Calculated properties

Calculations on CuSr (P6₃/mmc) (wavelength: 555, thickness: 10) with PBEsol, from the optical spectrum yield a free-carrier plasma frequency ωp of 3.76 eV. With r²SCAN, we obtain for KLiCdS2 (I-4m2) a D_calc of 3.16 g/cm3 and an energy relative to the most stable decomposition products of 16 meV atom⁻¹. With GGA-PBEsol, we obtain for V14OsSb (Pm-3m) a D_calc of 7.92 g/cm3 and a N(EF) of 1.26 per eV per atom. With r²SCAN, we obtain for LiRu₂Si₂ (I4/mmm) a D_calc of 5.62 g/cm3, an energy relative to the most stable decomposition products of 171 meV atom⁻¹, a cohesion energy of 5.12 eV atom⁻¹ and a N(EF) of 0.59 per eV per atom. Calculations on I₂LaLi (P-3m1) with r²SCAN yield an intrinsic resistivity at 300 K of 61.5 μΩ·cm. Calculations on thorium oxysulfide (ThOS) (R-3m) with r²SCAN yield a magnetization M of 0.00 μ_B/atom. Calculations on LaSn (Cmcm) with r²SCAN yield a phonon-limited electrical resistivity at 300 K in the lowest-resistivity direction of 31.81 μΩ·cm, a resistivity anisotropy ρ_max/ρ_min of 5.81, a phonon-limited resistivity at 77 K from the Ziman formula (r2SCAN) of 12.37 μΩ·cm, a phonon-limited (1/ρ)(dρ/dT) at T = 300 K from r2SCAN of 0.345 % per K, a Drude relaxation time at 300 K (r2SCAN) of 9.6 fs and a Drude plasma frequency calculated with r2SCAN of 2.89 eV. With r2SCAN+rVV10, we obtain for PbTe₃Tl₄ (I4/mcm) a formation enthalpy of -0.40 eV atom⁻¹. Calculations on AgNbS2 (P63mc) with HSE06 yield a calculated smallest direct band-gap energy Eg,dir of 1.20 eV. Calculations on Cu₂Ga₂SSe₃ (Pm) with HSE06 yield a calculated Eg of 1.17 eV. When CuGaS0.5Se1.5 (alloy, I-42d) is measured, the optical gap is 1.67 eV (absorption). Calculations on BTaTi (Cmcm) with r²SCAN yield an average volume per atom of 13.1 Å^3/atom. Calculations on MgRh₂Sn (Fm-3m) with GGA-PBEsol yield a phonon-limited electrical resistivity at 300 K in the lowest-resistivity direction of 7.69 μΩ·cm, a resistivity anisotropy ρ_max/ρ_min of 1.00 and a line resistivity at 8 nm linewidth and 300 K (square cross-section) of 39.3 μΩ·cm. Calculations on potassium dichloroargentate (KAgCl₂) (Pmn2₁) with r2SCAN+rVV10 yield a D_calc of 3.60 g/cm3 and a cohesion energy of 3.13 eV atom⁻¹. With r²SCAN, we obtain for Ga2GeS (I-42d) a formation enthalpy of -0.38 eV atom⁻¹. With r²SCAN, we obtain for alpha-lithium aluminate (R-3m) an average volume per atom of 8.0 Å^3/atom. In the lab, LiAlO2 (P41212) shows a volume of 10.43 Å³/atom (345 K, diffraction). Calculations on BN (Cmme) with r2SCAN+D4 (remark: without LO-TO splitting) yield a highest-frequency Γ mode without LO–TO splitting of 1491 cm-1. Measurements on BN (hexagonal, AA' stacking, P63/mmc) find a highest zone-centre phonon of 1367 cm⁻¹ (infrared spectroscopy).